First-principles data

compound; symmetry; case; theory; cell volume per atom [A^3/atom]; lab value
briartite (Cu₂FeGeS₄); -; -; DFT-PBEsol; 17.8; volume 18.63 Å³/atom (diffraction)
Hf1 O6 Pb2 Sn1; P4mm; (001) plane strained biaxially by -1%; PET-OMAD-S (machine-learned potential); 13.7; -